At the r2SCAN level, tetragonal NaIn3Sb2Te2 (P-4m2, #115) shows an atomic volume of 37.0 Å³/atom.
At the LAK level, CaLa2SiO6 (R-3) shows an atomic volume of 12.7 Å³/atom.
According to PBEsol, rhombohedral Be3CdZn3Se7 (R3m, #160) has an atomic volume of 20.7 Å³/atom.
At the GFN1-xTB (tight binding) level, orthorhombic SnGe3Si6 (Imm2, #44) shows an atomic volume of 23.5 Å³/atom.
At the PBEsol level, WC-type niobium nitride (P-6m2, #187) (-1% uniaxial strain along [11-20]) shows an atomic volume of 10.6 Å³/atom. Experiment gives unstrained NbN (P-6m2) a volume of 10.44 Å³/atom (diffraction).
According to OFR2, Nb3W5 (Im-3m) has an atomic volume of 16.4 Å³/atom.
At the LDA level, hexagonal Ti2S (P63/mmc, #194) shows an atomic volume of 15.1 Å³/atom. As measured, Ti2S (Pnnm) has a volume of 14.72 Å³/atom (diffraction).
According to rVV10+U, Yb2BiTe (R-3m) (remark: doubtful: it relaxed to a cell whose proportions differ from the given one's by over 8%) has an atomic volume of 33.4 Å³/atom.
According to r2SCAN, Sn3GeSe4 (Cm) (at 0.5 GPa) has an atomic volume of 31.8 Å³/atom.
At the GFN1-xTB (tight binding) level, orthorhombic Si7C (Amm2, #38) (-1% biaxial strain in the (010) plane) shows an atomic volume of 18.8 Å³/atom.
At the MACE-MPA-0 (machine-learned potential) level, monoclinic Mn4SSe3 (Cm, #8) (remark: not the ground state) shows an atomic volume of 25.8 Å³/atom.
According to r2SCAN, rhombohedral Nb2AlC (R3m, #160) has an atomic volume of 14.5 Å³/atom.